First-principles data

In experiments on Lu2NiMnO6 (P21/c), the saturation moment per atom is 0.52 μB (2.5 K, magnetometry).
Q: What does r²SCAN+U give for double perovskite Lu2NiMnO6?
A: The highest magnetic moment on any atom is 2.70 μ_B, the net magnetization is 0.55 T and the ferromagnetic stabilization energy relative to the lowest competing magnetic order is 4 meV per magnetic atom.

Task: estimate the r2SCAN meta-GGA result for cubic CeNi4Sn [F-43m].
Answer: volume 14.6 Å³/atom

Q: What does r2SCAN meta-GGA give for tetragonal LaMnCoGe2 [I-4m2]?
A: The highest magnetic moment on any atom is 3.54 μ_B, the net magnetization is 0.00 T and the spin polarization ratio at the Fermi energy (absolute value) is 0.0 %.

Task: estimate the r2SCAN meta-GGA result for tetragonal PbSe2F10 [P-4m2].
Answer: net magnetization 0.00 μ_B/atom

Experimentally, ZrAs2 (Pnma) has a volume of 18.87 Å³/atom (diffraction).
Task: estimate the DFT (PBE) result for ZrAs2 [Pnma].
Answer: volume 19.4 Å³/atom

Task: estimate the r2SCAN meta-GGA result for Mn2CoSb [Imm2].
Answer: calculated Eg 0.00 eV

Task: estimate the r2SCAN meta-GGA result for rhombohedral GdPtCu3Be [R3m].
Answer: highest magnetic moment on any atom 7.05 μ_B, net magnetization 0.00 T, spin polarization ratio at the Fermi energy (absolute value) 0.0 % and ferromagnetic stabilization energy relative to the lowest competing magnetic order -4 meV per magnetic atom

Q: What does r²SCAN+U give for KLaFeO3Cl [P4/nmm]?
A: The ρ_calc is 4.42 g cm⁻³ and the formation energy with respect to competing phases is 199 meV/atom.

Experimentally, CaHCl (P4/nmm) has a density of 2.45 g/cm³ (PbClF type, 298 K).
Q: What does HSE06 hybrid DFT give for PbFCl-type calcium hydride chloride?
A: The calculated direct gap Eg^dir is 5.03 eV, the ρ_calc is 2.51 g cm⁻³ and the formation energy with respect to competing phases is -16 meV/atom.

Task: estimate the r2SCAN meta-GGA result for triclinic Li4OsNbO7 [P1].
Answer: calculated Eg 1.42 eV

Task: estimate the r²SCAN+D4 result for orthorhombic NO2I [Pmmn].
Answer: net magnetization 0.00 μ_B/atom

Task: estimate the r2SCAN meta-GGA result for Na2FeAgAs2 [P-4m2].
Answer: net magnetization 0.00 μ_B/atom